1. NbNiCu$_{2}$ [P4mm]: LDA formation energy from the elements -0.03 eV per atom
2. In5GaS8 [I-4]: r2SCAN+D3(BJ)-ATM formation energy from the elements -0.72 eV per atom
3. Ba$_{2}$CdBi$_{2}$ [Cmc2$_{1}$]: r2SCAN formation energy from the elements -0.96 eV per atom
4. CoNiIn$_{2}$ [P4/mmm]: HSE06 (remark: doubtful: the cell isn't fully relaxed) formation energy from the elements -0.11 eV per atom
5. Ta$_{2}$S$_{5}$ [C2/m]: LDA (remark: doubtful: it includes the strain energy of another functional's geometry) formation energy from the elements -0.72 eV per atom
6. YNi4Al [Cmmm]: HSE06 formation energy from the elements -0.49 eV per atom
7. ordered Sn$_{0.125}$Ge$_{0.625}$Si$_{0.25}$ [P3m1]: PBEsol formation energy from the elements 0.06 eV per atom
8. ordered Ba$_{2}$Zn$_{0.75}$Cd$_{0.25}$ [C2/m]: r2SCAN formation energy from the elements -0.17 eV per atom
9. LiSrP [R$\bar{3}$m]: LDA (remark: doubtful: it includes the strain energy of another functional's geometry) formation energy from the elements -0.92 eV per atom
10. MgAg$_{2}$SiSSe$_{3}$ [Cm]: MS2 (remark: doubtful: it includes the strain energy of another functional's geometry) formation energy from the elements -0.52 eV per atom
11. TiWGe$_{2}$Si$_{2}$ [C2]: r2SCAN formation energy from the elements -0.21 eV per atom
12. TiGeS2Se2 [P-3m1]: r2SCAN+rVV10 formation energy from the elements -0.87 eV per atom
13. HfZr2TiO8 [Cmmm]: r2SCAN formation energy from the elements -3.66 eV per atom
14. IrPt [R$\bar{3}$m]: HSE06 (remark: doubtful: it includes the strain energy of another functional's geometry) formation energy from the elements 0.11 eV per atom
15. LaSc$_{2}$RhZn$_{2}$ [I4mm]: SG4 formation energy from the elements -0.44 eV per atom
16. LaAuSeTe [R$\bar{3}$m]: mBEEF formation energy from the elements -1.33 eV per atom
17. WNb$_{2}$Al [P4/mmm]: WC formation energy from the elements -0.11 eV per atom
18. lithium nitrate [R$\bar{3}$c]: MACE-MPA-0+D3(BJ) (machine-learned potential) formation energy from the elements -1.21 eV per atom; vs experiment: formation enthalpy -482.9 kJ/mol, or -1.001 eV/atom (298.15 K, National Bureau of Standards evaluation of thermochemical measurements)
19. Cd$_{2}$ZnTe$_{3}$ [Cmc2$_{1}$]: r2SCAN formation energy from the elements -0.55 eV per atom
20. As$_{2}$S$_{2}$Te [R3m]: LDA formation energy from the elements -0.15 eV per atom
21. Sn3CdO4 [Amm2]: r2SCAN+rVV10 formation energy from the elements -1.32 eV per atom
22. CaY$_{2}$SnO$_{6}$ [R3]: WC (remark: doubtful: it includes the strain energy of another functional's geometry) formation energy from the elements -2.97 eV per atom
23. ordered AcAl$_{0.5}$In$_{0.5}$Te$_{2}$ [Pm]: r2SCAN formation energy from the elements -1.24 eV per atom
24. BaRuIn3 [Pm-3m]: SevenNet-0 (machine-learned potential) formation energy from the elements -0.30 eV per atom